Calculated properties

SnSiO4 (Cmmm)
functional: HSE03
calculated band gap: 3.7 eV

antifluorite K₂PtCl₆
functional: PET-OMat-S (machine-learned potential)
formation energy: -1.4 eV per atom
measured: formation enthalpy -1239 kJ/mol (298 K)

ZnIn₂Se₄ (I4̄, tetragonal)
functional: PET-OMAD-S (machine-learned potential)
remark: without LO-TO splitting
highest zone-center phonon frequency: 214 cm⁻¹

rock-salt HfC
functional: DFT (LDA)
density of states within about 0.2 eV of the Fermi level: 0.144 states/eV per atom
Drude plasma energy (mean over directions): 3.474 eV
resistivity times mean free path, ρλ (mean over directions): 28.21 10⁻¹⁶ Ω m²

Co₂HfSi₂ (I4/mmm, tetragonal)
functional: rev-vdW-DF2
volume: 13 Å³ per atom

c-BN, -1% biaxial strain in the (001) plane
functional: SevenNet-l3i5 (machine-learned potential)
volume: 6 Å³ per atom
measured: unstrained BN (F-43m): volume 5.91 Å³/atom (diffraction)

PtCuAl₃ (P3m1, trigonal), on the lattice of NiCuAl3
functional: DFT-PBEsol
calculated band gap: 0.0 eV

CdSc2Se4 (I-4)
functional: DFT-PBEsol
volume: 29 Å³ per atom